First-principles data

thortveitite (scandium pyrosilicate) by DFT-HSE06 (remark: without LO-TO splitting) -> highest Γ-point phonon frequency 1162 1/cm
Ga7Te10 (No. 155) by DFT-r2SCAN (remark: without LO-TO splitting) -> highest Γ-point phonon frequency 248 1/cm
BaHgS2 (Pmc21) by r2SCANh (remark: without LO-TO splitting) -> highest Γ-point phonon frequency 361 1/cm
Ga4SnO8 (C2/m) by r2SCANh (remark: without LO-TO splitting) -> highest Γ-point phonon frequency 794 1/cm
Y3AlO6 (Cmc21) by DFT-HSE06 (remark: without LO-TO splitting) -> highest Γ-point phonon frequency 760 1/cm
Ga2GeS (No. 122) by r2SCAN+rVV10 (remark: without LO-TO splitting) -> highest Γ-point phonon frequency 302 1/cm
NaSi2N3 (No. 36) by DFT-HSE06 (remark: without LO-TO splitting) -> highest Γ-point phonon frequency 1128 1/cm
HgZn2Se3 (Cc) by r2SCANh (remark: without LO-TO splitting) -> highest Γ-point phonon frequency 221 1/cm
Sc2MgO4 (No. 227) by DFT-r2SCAN (remark: without LO-TO splitting) -> highest Γ-point phonon frequency 631 1/cm
AlZnON (No. 29) by r2SCANh (remark: without LO-TO splitting) -> highest Γ-point phonon frequency 772 1/cm
SnSrGeO5 (No. 15) by DFT-r2SCAN (remark: without LO-TO splitting) -> highest Γ-point phonon frequency 829 1/cm
RbK2TbV2O8 (P-3m1) by DFT-r2SCAN (remark: without LO-TO splitting) -> highest Γ-point phonon frequency 955 1/cm
Mg3CdTe4 (P-43m) by r2SCAN+rVV10 (remark: without LO-TO splitting) -> highest Γ-point phonon frequency 273 1/cm
WHo3O7 (No. 20) by r2SCAN+U (remark: without LO-TO splitting) -> highest Γ-point phonon frequency 844 1/cm
akimotoite (magnesium metasilicate) by DFT-r2SCAN (remark: without LO-TO splitting) -> highest Γ-point phonon frequency 797 1/cm; vs measured: highest zone-centre phonon 802 cm⁻¹ (powder, 293 K, Raman spectroscopy)
LuZnGaO4 (R3m) by r2SCAN0 (remark: without LO-TO splitting) -> highest Γ-point phonon frequency 701 1/cm